First-principles data

compound & space group & system & functional & remark & result & observed \\
\hline
Ga$_{6}$LaY$_{2}$ & R$\bar{3}$m, rhombohedral & - & BEEF-vdW & - & E$_{form}$ -0.6 eV/atom & - \\
PdPt$_{3}$S$_{8}$ & R$\bar{3}$m, rhombohedral & 2D sheet, 1 ML & rev-vdW-DF2 & - & E$_{vac}$ − E$_{VBM}$ 6.5 eV & - \\
CCoZr & P$\bar{6}$2m, hexagonal & - & DFT (PBEsol) & - & volume per atom 11 Å³/atom & - \\
Al$_{2}$FeSc (1 1 0) & P4/mmm, tetragonal & 4.1-Å-thick slab & r²SCAN+rVV10 & doubtful & spin polarization P close to the Fermi level -24.42 % & - \\
pseudobrookite-type MgO$_{5}$Ti$_{2}$ & - & cobalt atom occupying a titanium lattice site, 1 out of 12 & DFT (PBEsol) & doubtful & energy of substitution 7.6 eV & - \\
Co$_{2}$Mn (0 0 1) & Cmcm, orthorhombic & 7.8-Å-thick slab & DFT (PBEsol) & doubtful & DOS within ~0.2 eV of E$_{F}$ 1.412 states/eV per atom; spin polarization P close to the Fermi level 17.91 %; largest atomic spin magnetic moment 2.380 μB & - \\
FeSc$_{3}$Si$_{3}$ & C2/m, monoclinic & tantalum atom occupying a scandium lattice site (10-fold site), 1 out of 18 & optB88-vdW & - & DOS within ~0.4 eV of E$_{F}$ 0.656 states/eV per atom & - \\
Mg2Al4Si5O18 & Cccm & neutral Mg-on-Al antisite (site 1 of 2), 58-atom cell & hybrid DFT (HSE06) & doubtful: the run may have ended in a false, metastable or unconverged electronic or spin state & theoretical width of the largest electronic gap close to E$_{F}$ 6.545 eV; theoretical energy separation between the highest filled and lowest empty states 0.000 eV & - \\
Bi$_{2}$CuY (1 0 0) & P4/nmm, tetragonal & 9.0-Å-thick slab & hybrid DFT (HSE06) & doubtful: it includes the strain energy of another functional's geometry & surface energy per unit area 0.7 J/m² & - \\
LaYCu2Si2 & P-3m1 & (11-20) surface, 4.1 Å film & AM05 & doubtful: the cells may differ in a second way, such as a distortion that only some of them made, so their differences needn't come from the stated change & vacuum work function 2.5 eV & - \\
Ga$_{2}$GeRh$_{2}$ & P$\bar{3}$m1, trigonal & neutral hydrogen interstitial, supercell of 30 atoms & DFT (r2SCAN) & - & maximum host-atom displacement 0.223 angstrom & - \\
CaMgP2TeSe5 & P1 & - & MACE-MPA-0+D3(BJ) (machine-learned potential) & - & bulk modulus 26 GPa & - \\
PuCoC2 & Amm2 & - & rVV10 & - & DOS within ~0.2 eV of E$_{F}$ 1.461 states/eV per atom; mean Fermi speed 0.894 10⁵ m/s; spin polarization P close to the Fermi level 89.30 %; largest atomic spin magnetic moment 4.542 μB & - \\
C$_{2}$CoLa & Cc, monoclinic & - & DFT (r2SCAN) & - & cell parameter a 5.463 angstrom; b-axis length 5.465 angstrom; c-axis lattice parameter 7.403 angstrom; mass density 6.824 g/cm^3; ⟨d$_{NN}$⟩ 1.854 angstrom; lattice angle β of the conventional cell 102.3 deg & - \\
RbSnCl3 & R-3 & Tl substituting for Sn, 25% Tl & TASK & - & total spin magnetic moment of the cell 1.013 μB; largest atomic spin magnetic moment 0.324 μB & - \\
B$_{6}$K & Pm$\bar{3}$m, cubic & selenium atom occupying a boron lattice site, 1 out of 24 & DFT (r2SCAN) & - & DOS within ~0.4 eV of E$_{F}$ 0.108 states/eV per atom & - \\
Au$_{5}$Ni & - & film with its surfaces parallel to the (100) planes, approximately 13 Å in thickness, {100}-oriented in the parent tetragonal frame, copper in place of the outermost gold & HSEsol+SOC & - & DOS within ~0.2 eV of E$_{F}$ 0.333 states/eV per atom & - \\
Pt5S4Se5Te & P3m1 & neutral S-on-Pt antisite (site 4 of 5), 45-atom cell, from the pure elements & r²SCAN+D3(BJ) & - & defect formation enthalpy ΔH$_{f}$ 2.2 eV & - \\
CuHfIrSc (1 1 0) & F$\bar{4}$3m, cubic & 4.5-Å-thick slab & r²SCAN+D3(BJ) & - & surface energy per unit area 1.9 J/m² & - \\
Ta$_{5}$Ti & P2$_{1}$/m, monoclinic & - & DFT (r2SCAN) & - & cell parameter a 5.720 angstrom; b-axis length 4.659 angstrom; c-axis lattice parameter 8.537 angstrom; mass density 14.76 g/cm^3; ⟨d$_{NN}$⟩ 2.832 angstrom; lattice angle β of the conventional cell 109.5 deg & - \\
O$_{6}$Pb$_{2}$RuSr (0 0 1) & P2$_{1}$/c, monoclinic & 16.6-Å-thick slab & vdW-DF-cx & - & vacuum work function 3.9 eV & - \\
AuW & Pm$\bar{3}$m, cubic & - & DFT (r2SCAN) & - & mass density 19.05 g/cm^3; ⟨d$_{NN}$⟩ 2.783 angstrom; average bond length from W to its 8 closest atoms 2.783 angstrom; average bond length from Au to its 8 closest atoms 2.783 angstrom & - \\
A15 Cr & - & substitutional ruthenium (12-fold site), 1 out of 32 & DFT (LDA) & doubtful: it includes the strain energy of another functional's geometry & energy of substitution 0.0 eV & - \\
CeRuSn (0 0 1) & C2/m, monoclinic & 4.8-Å-thick slab & DFT (PBEsol) & - & surface energy per unit area 1.3 J/m² & - \\
AuPt & P6$_{3}$/mmc, hexagonal & neutral platinum monovacancy, supercell of 48 atoms & DFT (PBEsol) & - & DOS within ~0.4 eV of E$_{F}$ 0.742 states/eV per atom & - \\
AgO$_{3}$Ta & Pm$\bar{3}$m, cubic & - & r²SCAN+rVV10 & - & volume per atom 12 Å³/atom & AgO3Ta (R3c): volume 12.10 Å³/atom (diffraction) \\
RuRh2Pd & P4/mmm & - & DFT (r2SCAN) & - & cell parameter a 2.696 angstrom; c-axis lattice parameter 7.679 angstrom; mass density 12.29 g/cm^3; ⟨d$_{NN}$⟩ 2.654 angstrom; closest atom–atom distance 2.640 angstrom & - \\
Ag$_{2}$GeHgS$_{2}$Te$_{2}$ & C2, monoclinic & - & HSE12 & - & theoretical bandgap energy 1.0 eV & - \\
Ca2Al3Si4 & P21 & neutral Si interstitial, 36-atom cell, from the pure elements & r²SCAN-L & doubtful: it includes the strain energy of another functional's geometry & defect formation enthalpy ΔH$_{f}$ 2.3 eV & - \\
In5Cl3I2 & C2/m & (100) surface, 12.7 Å film & HSE03 & - & theoretical minimum vertical band gap 2.358 eV & - \\
AsGa$_{3}$InSb$_{3}$ & Pmm2, orthorhombic & neutral arsenic-on-antimony antisite (site 3 of 3), 32-atom supercell, referenced to the pure elements & SOGGA11 & doubtful: it includes the strain energy of another functional's geometry & defect formation enthalpy ΔH$_{f}$ -0.4 eV & - \\
BaIn$_{2}$PdPt & P4/nmm, tetragonal & neutral indium monovacancy (4-fold site), supercell of 30 atoms & DFT (PBEsol) & - & DOS within ~0.4 eV of E$_{F}$ 0.530 states/eV per atom & - \\